We ran DFT (PBEsol) on Re substituting for Ag in chalcopyrite AgInSe2 in I-42d (1 in 10) (remark: doubtful) and found that its energy of substitution is 3.56 eV.

When the (10$\bar{1}$0) face of Co1 O1 in No. 186 (film thickness 14.9 Å) is calculated with BEEF-vdW (remark: not the ground state; doubtful: it includes the strain energy of another functional's geometry), the surface energy σ is -0.35 J/m^2.

We ran r2SCAN+SOC on a bismuth-on-tin substitution ($\mathrm{Bi_{Sn}}$) (site 2 of 4) in Au6 Cu1 In1 Sn8 in No. 164 (1 out of 24) (remark: doubtful: it includes the strain energy of another functional's geometry) and found that its energy of substitution is 0.50 eV.

When the (11$\bar{2}$0) face of Cu1 Ge1 P1 Se1 in No. 160 (film thickness 17.3 Å) is calculated with HSE06 hybrid DFT (remark: doubtful: it includes the strain energy of another functional's geometry), the surface energy σ is 0.46 J/m^2.

We ran HSE06 hybrid DFT on a phosphorus-on-magnesium substitution ($\mathrm{P_{Mg}}$) in Mg1 Te1 in No. 216 (1 out of 16) and found that its calculated maximum gap around the Fermi energy is 1.310 eV, its calculated ε(lowest unoccupied) − ε(highest occupied) is 1.310 eV, its total magnetic moment per cell is 1 μ_B and its maximum atom-resolved spin moment is 0.486 μ_B. Experiment gives undoped Mg1 Te1 (F-43m) a band gap of 3.5 eV (quoted in the Experimental column of Table 1).

We ran HSE06 hybrid DFT on scheelite LuVO$_{4}$ and found that its electron effective mass is 2.04 m_0.

When a titanium-on-bismuth substitution ($\mathrm{Ti_{Bi}}$) (site 1 of 2) in Bi2 O7 Sr2 in No. 74 (1 out of 8) is calculated with SOGGA, the total magnetic moment per cell is 1 μ_B and the maximum atom-resolved spin moment is 0.549 μ_B.

When Ba1 Cd1 O1 S1 in No. 186 is calculated with HISS, the calculated E$_{gap}$ is 3.54 eV.

We ran r2SCAN meta-GGA on a neutral Fe-on-Ni antisite in Fe2CoNi in Cm (36-atom cell) (remark: doubtful: two programs disagree under PBEsol) and found that its total magnetic moment per cell is 74.75 μ_B.

We ran DFT (PBEsol) on a gallium-on-palladium substitution ($\mathrm{Ga_{Pd}}$) (site 2 of 2) in Na2 O4 Pd3 in No. 71 (1 out of 12) (remark: doubtful) and found that its total magnetic moment per cell is 0.492 μ_B and its maximum atom-resolved spin moment is 0.091 μ_B.

When In2Ga2N3As in Cm is calculated with r2SCAN meta-GGA, the DOS near E$_{F}$ (about ±0.2 eV) is 0.106 states/eV per atom, the G$_{H}$ is 49.34 GPa, the Hill-averaged Young's modulus is 129.0 GPa, the Poisson's ratio from the Hill-averaged bulk and shear moduli is 0.307, the empirically estimated Vickers hardness is 7.451 GPa and the longitudinal acoustic velocity (polycrystalline average) is 5.303 km/s.

We ran WC on Ag2 Ba1 Sn3 in No. 191 and found that its DOS near E$_{F}$ (about ±0.4 eV) is 0.390 states/eV per atom.

When Br7 Cs1 Lu2 in No. 65 is calculated with PET-OMat-S (machine-learned potential), the incompressibility is 27 GPa.

We ran r2SCAN meta-GGA on a magnesium-on-manganese substitution ($\mathrm{Mg_{Mn}}$) in Mn1 Pd9 Ti2 in No. 123 (1 out of 4) and found that its energy of substitution is -0.44 eV.

When a neutral magnesium monovacancy ($\mathrm{V_{Mg}}$) in Al3 Ga2 Mg3 Pd1 in No. 157 (supercell of 27 atoms) is calculated with WC, the DOS near E$_{F}$ (about ±0.4 eV) is 0.371 states/eV per atom.

When Fe1 Ir1 Ta2 V4 in No. 6 is calculated with HSE06 hybrid DFT, the DOS near E$_{F}$ (about ±0.4 eV) is 0.455 states/eV per atom and the excess enthalpy over a mechanical mixture of Pm$\bar{3}$ V$_{6}$FeIr and Pm$\bar{3}$ Ta$_{6}$FeIr is 47.47 meV/atom.